Calculated properties

| Formula | Space group | System | Theory | Result | experiment |
|---|---|---|---|---|---|
| hexagonal diamond (carbon) | - | (10-10) surface plane, 4.3 Å film, hydrogen-capped | PBEsol | distance between the slab's top and bottom atomic planes, not counting H 2.841 Å; smallest separation between two non-hydrogen atoms 1.525 Å | - |
| lithium metaborate | I-42d | (110) surface plane, 4.5 Å film | PBE | computed Eg^dir 5.380 eV | bulk LiBO2 (P21/c): optical gap 7.56 eV (vacuum-UV transmission cutoff) |
| Al3Ga2InN6 | Cm | - | PBE | crystallographic density Dx 4.900 g/cc; mean nearest-neighbor separation 1.933 Å; a-axis lattice constant 11.92 Å; cell length b 3.222 Å; lattice parameter c 7.658 Å; β (conventional cell) 104.9 degrees | - |
| As2Ni4Zr | P42/mnm | (001) surface plane, 5.6 Å film | PBEsol | electron work function 4.5 eV | - |